Within PBEsol, NiCoZr₂ [P2₁/m] (remark: without LO-TO splitting) is found to have a maximum zone-center phonon frequency (no LO-TO splitting) of 223 cm^-1.
CaS₂ [I4/mcm] was studied in LDA (remark: without LO-TO splitting), where its maximum zone-center phonon frequency (no LO-TO splitting) equals 485 cm^-1.
ZnGeTeO₆ [P312] was studied in PBEsol (remark: without LO-TO splitting), where its maximum zone-center phonon frequency (no LO-TO splitting) equals 678 cm^-1.
ZrCaB₄ [P6/mmm] was studied in PBEsol (remark: without LO-TO splitting), where its maximum zone-center phonon frequency (no LO-TO splitting) equals 752 cm^-1.
Within rVV10, Cu₂TeI₆ [R3̄] (remark: without LO-TO splitting) is found to have a maximum zone-center phonon frequency (no LO-TO splitting) of 173 cm^-1.
CdHg₄Se₂Te₃ [Imm2] (+1% equibiaxial strain in (010), other strain components zero) was studied in r2SCAN (remark: without LO-TO splitting), where its maximum zone-center phonon frequency (no LO-TO splitting) equals 161 cm^-1.
Within HSE06, Zn₄SSeTe₂ [Cm] (under uniaxial strain of +3% in the [010] direction, other dimensions fixed) (remark: without LO-TO splitting) is found to have a maximum zone-center phonon frequency (no LO-TO splitting) of 285 cm^-1.
Within PBEsol, PdNi2Ga [P4/mmm] (+1.6% biaxial strain in the (110) plane, other dimensions held) (remark: without LO-TO splitting) is found to have a maximum zone-center phonon frequency (no LO-TO splitting) of 247 cm^-1.
AgCs₂SbCl₆ double perovskite [Fm3̄m] was studied in PBEsol (remark: without LO-TO splitting), where its maximum zone-center phonon frequency (no LO-TO splitting) equals 269 cm^-1. Experiment gives it a highest zone-centre phonon of 288 cm⁻¹ (powder, Raman).
Rh₆La₂BC [Fm3̄m] (keeping the Sm₂Rh₆BC lattice) was studied in MACE-MPA-0 (machine-learned potential) (remark: without LO-TO splitting), where its maximum zone-center phonon frequency (no LO-TO splitting) equals 526 cm^-1.
BiLi₂Rb [Fm3̄m] was studied in PET-OMAD-S (machine-learned potential) (remark: without LO-TO splitting), where its maximum zone-center phonon frequency (no LO-TO splitting) equals 213 cm^-1.
Within LDA, AlGa₄AgSe₈ [P4̄2m] (remark: without LO-TO splitting) is found to have a maximum zone-center phonon frequency (no LO-TO splitting) of 364 cm^-1.
Sn₂Pb₃BeTe₆ [C2/m] was studied in PET-OMAD-S (machine-learned potential) (remark: without LO-TO splitting), where its maximum zone-center phonon frequency (no LO-TO splitting) equals 479 cm^-1.
Within PBEsol, Ga₃Y₆Ca₂Si [I4mm] (remark: without LO-TO splitting) is found to have a maximum zone-center phonon frequency (no LO-TO splitting) of 251 cm^-1.
Cu₂MoMg [P4/mmm] was studied in r2SCAN (remark: without LO-TO splitting), where its maximum zone-center phonon frequency (no LO-TO splitting) equals 270 cm^-1.
ThCr2Si2-type Co₂SrSi₂ [I4/mmm] (+1% isotropic strain within the (001) plane) was studied in r2SCAN (remark: without LO-TO splitting), where its maximum zone-center phonon frequency (no LO-TO splitting) equals 390 cm^-1.